Simulation summary

Crystal; Symmetry; Case; Functional; Result; experiment
Ac₃Rh₂; R-3c; -; r²SCAN; formation energy -0.65 eV per atom; -
InVO₄-I; -; v(O)⁰ defect, at the O-rich extreme; r²SCAN; formation energy 4.16 eV; -
Y₃Mg₂Cu₃; Cmcm; -; r²SCAN; formation energy -0.18 eV per atom; -
VFe₃Si₂; P-3m1; -; r²SCAN; "density 7.07 g/cm³; energy above competing phases 18 meV/atom; cohesive energy 4.99 eV/atom; states at Fermi level 0.25 per eV per atom"; -
Sc₄P₃Te; R-3m; -; r²SCAN; formation energy -1.65 eV per atom; -
Hf₂NbTl; Cmcm; -; r²SCAN; "shear modulus 47 GPa; Young's modulus 125 GPa"; -
Ca₃Sb₂Te₂S₄; R-3m; -; r²SCAN+rVV10; "density 4.30 g/cm³; energy above competing phases 31 meV/atom; cohesive energy 4.10 eV/atom"; -
YTa₃N₆; P2₁/m; start: r²SCAN; GW (G0W0 from r²SCAN); calculated band gap 0.88 eV; -
Na₂Mg₃F₈ (100) surface; C2/m; atoms: as cut; HSE06, as a correction to r²SCAN+rVV10; "ionisation energy by HSE06 7.19 eV; electron affinity by HSE06 -1.96 eV"; -
Ta₅N₆ (10-12) surface; P6₃/mcm; -; GGA-PBEsol; work function 3.53 eV; -
Ce₃Pd₃Bi₄ (211) surface; I-43d; -; r²SCAN; adsorption energy of whole H2S in r2SCAN -0.67 eV; -
ErPtGa; Pnma; -; r²SCAN; formation energy -1.23 eV per atom; -
C₂N₂; Pa-3; -; r²SCAN+rVV10, averaged at 300 K; mean hole mass 5.26 mₑ; -
CuIn₅S₈; P-42m; -; r²SCAN; calculated band gap 0.72 eV; CuIn5S8 (alloy, Fd-3m): band gap 1.28 eV (300 K, photoresponse edge of a surface barrier)
SrMn₂Sb₂; P-3m1; -; HSE06; calculated band gap 0.87 eV; -
Bi₃InTe₆; R3m; -; HSE06; "calculated least direct gap 0.96 eV; calculated band gap with spin-orbit coupling 0.05 eV"; -
LiNbO3-type MgTiO3; R3c; neutral O vacancy, O-rich; HSE06; formation energy 6.28 eV; -
L12 Ni3Ge; Pm-3m; interstitial He; r²SCAN; "binding energy of one added He atom -4.83 eV; volume that one added He atom takes up 9.3 Å³; change of the cell's net moment with one He atom added -1.53 μB"; -
Sc₂HfN; Immm; -; r²SCAN; formation energy -1.00 eV per atom; -
SrAg2SiS4; I-42m; (001) surface; r²SCAN; surface energy 0.40 J/m²; -
Mn₂AgZn₉; P4/mmm; -; r²SCAN; "density 7.85 g/cm³; energy above competing phases 15 meV/atom; cohesive energy 1.95 eV/atom; states at Fermi level 0.29 per eV per atom"; -
Ca₃Zr₂O₇ (001) surface; Cmcm; -; r²SCAN+rVV10; ionization energy 6.43 eV; -
HfZn₂Al (113) surface; P4/mmm; -; r²SCAN; surface energy 1.96 J/m²; -
TlNdTe2; R-3m; (0001) surface; r²SCAN+rVV10; surface energy 0.32 J/m²; -